First-principles data

intermetallic NiBe$_{2}$ [I4/mmm] / r²SCAN / mean atomic volume 8.5 Å^3/atom
MgZnSeS [P3m1] / r2SCAN+rVV10 / κ$_{lat}$ along the a axis at 300 K from the phonon Boltzmann equation in r2SCAN 18.85 W m-1 K-1 / κ$_{lat}$,b (300 K, BTE, r2SCAN) 18.85 W m-1 K-1 / lattice thermal conductivity along [001] at 300 K obtained by solving the BTE with r2SCAN force constants 13.60 W m-1 K-1 / phonon mean free path at 50% cumulative lattice thermal conductivity at 300 K (BTE, r2SCAN) 99.2 nm / isotopically pure average lattice thermal conductivity at 300 K (r2SCAN, BTE) 17.96 W m-1 K-1 / four-phonon scattering fraction for heat-carrying modes at 300 K from the Boltzmann transport equation with r2SCAN 14.5 %
PrBi2O4Br [P4/mmm] / r2SCAN+rVV10 (remark: 4f moments left out) / total magnetic moment per atom 0.00 μB per atom
Li5YS4 [Immm] / evGW0 / computed band-gap energy 4.53 eV
copper arsenide (Cu$_{5}$As) [Cmmm] / r²SCAN / formation energy 0.03 eV/atom
YFeSi [P4/nmm] / r²SCAN / mean atomic volume 18.4 Å^3/atom
Mg3SeS2 [Cc] / DD-r2SCANH with spin-orbit coupling / computed band-gap energy 5.10 eV
cobalt aluminum silicide (Co$_{3}$Al$_{2}$Si) [P$\bar{3}$m1], (01$\bar{1}$2) surface plane / r²SCAN / surface energy σ 2.08 J/m2
holmium magnesium titanium oxide (Ho$_{2}$MgTiO$_{6}$) [P2$_{1}$/c] / HSE06 / BTE-calculated a-axis lattice thermal conductivity κ$_{L}$ at T = 300 K at the HSE06 level 4.59 W m-1 K-1 / κ$_{lat}$ along the b axis at 300 K from the phonon Boltzmann equation in HSE06 4.61 W m-1 K-1 / component of the lattice thermal conductivity tensor along c at 300 K (DFT-HSE06, BTE) 4.25 W m-1 K-1 / phonon mean-free-path at a normalised accumulated thermal conductivity of 0.5 at 300 K (Peierls–Boltzmann equation, HSE06) 54.6 nm / κ$_{L}$,avg (300 K, isotopically pure, BTE, HSE06) 4.49 W m-1 K-1 / proportion of heat-carrying phonon scattering due to 4-phonon interactions at 300 K (Peierls-Boltzmann equation, HSE06 hybrid functional) 12.1 %
intermetallic K$_{2}$Au$_{3}$ [Immm] / r2SCAN, harmonic / one-dimensional root-mean-square displacement of gold at 298 K from r2SCAN 0.123 Å
GaAl2N3 [Cmc21] / r²SCAN / total magnetic moment per atom 0.00 μB per atom
lithium aluminum tin selenide (LiAlSnSe$_{4}$) [I$\bar{4}$], temperature: 300, mass of: Li, mass: 107.9 / Boltzmann equation in r2SCAN+rVV10, with Li's mass set to 107.9 / relative coherence contribution to the lattice thermal conductivity at 300 K (BTE, r2SCAN, one element's mass changed) 2.28 % / four-phonon contribution to the total scattering rate of heat-carrying phonons at 300 K with one element's mass modified (BTE, r2SCAN) 8.0 % / Λ$_{50}$ at 300 K (phonon BTE, r2SCAN, mass of one element changed) 71.0 nm / κ$_{L}$ along a at 300 K (BTE, r2SCAN, one element's mass modified) 2.48 W m-1 K-1 / κ$_{l}$,b (300 K, BTE, r2SCAN, mass substitution on one element) 2.48 W m-1 K-1 / c-axis lattice thermal conductivity at 300 K from the Boltzmann transport equation in r2SCAN with the atomic mass of one element altered 3.59 W m-1 K-1
chalcopyrite AgAlTe$_{2}$, carriers: holes / HSE06 with spin-orbit coupling where it matters, averaged at 300 K, over all directions / average hole effective mass (HSE06) 0.51 m₀
rock-salt CoO [Fm-3m] / r²SCAN / mean atomic volume 9.5 Å^3/atom [observed: volume 9.68 Å³/atom (diffraction)]
spinel CdFe$_{2}$O$_{4}$, gap: HSE06, wavelength: 589, thickness: 30 / r2SCAN+U with independent particles and HSE06's gap, at 589 nm / sub-direct-gap refractive index n(589 nm) 2.28 / birefringence at 589 nm (if below the direct band gap) 0.002
1T-SnSe$_{2}$(0001) surface / r2SCAN+rVV10 / surface energy σ 0.14 J/m2
Cu2SiS3 [Cc] / a learned potential, quasi-harmonic to first order, on a structure that the potential relaxed and DFT didn't / orientationally averaged coefficient of linear thermal expansion α at 300 K from a machine-learned interatomic potential 10.3 10⁻⁶/K / MLIP-predicted mean CLTE, 300 K to 1000 K 11.4 10⁻⁶/K / MLIP-predicted mode-averaged Gruneisen parameter at T = 300 K 1.269 / (∂P/∂T)_V at 300 K from a machine-learned interatomic potential 2.59 MPa/K
zinc beryllium telluride (ZnBeTe$_{2}$) [P$\bar{4}$m2] / derived from AMSET without the carriers' screening of phonons (r2SCAN's bands fitted to HSE06's, with spin-orbit coupling), and from the phonons' Boltzmann equation (r2SCAN+rVV10) / zT_max (n-type, 300 K, calculated κ$_{lat}$) 0.0053
magnesium manganese telluride (Mg$_{3}$MnTe$_{4}$) [Pmm2] / r²SCAN / maximum local moment m$_{max}$ 4.42 μB / μ$_{0M}$ 0.00 T / energy advantage of parallel spin alignment over the best alternative arrangement -24 meV per magnetic atom
W5N6 [P63/mcm], (11-24) surface / r²SCAN / workfunction 4.25 eV
ZrNbB2 [Amm2] / r²SCAN / electrical resistivity of a square nanowire 8 nm wide at 300 K (r2SCAN, with any SOC correction) 13.5 μΩ-cm / τ$_{Drude}$ (300 K, r2SCAN, SOC-corrected where applicable) 14.8 fs / r2SCAN Ziman electron-phonon resistivity at 77 K, SOC-corrected where applicable 1.10 μΩ-cm / plasma frequency (r2SCAN, with any SOC correction) 4.64 eV / r2SCAN phonon-limited temperature coefficient of resistivity α at 300 K with any correction for spin-orbit coupling 0.456 % per K / ρ$_{max}$/ρ$_{min}$ over directions (r2SCAN, SOC-corrected where applicable) 4.04
calcium bismuth telluride (CaBi$_{2}$Te$_{4}$) [R$\bar{3}$m] / HSE06+D3 / mean atomic volume 32.2 Å^3/atom
intermetallic Hf$_{2}$TcAl [P4/mmm] / linear response in r2SCAN / electron-phonon coupling strength 0.15
CuAlGeS$_{4}$ [I$\bar{4}$] / r²SCAN / ε$_{elec}$ from r2SCAN 5.94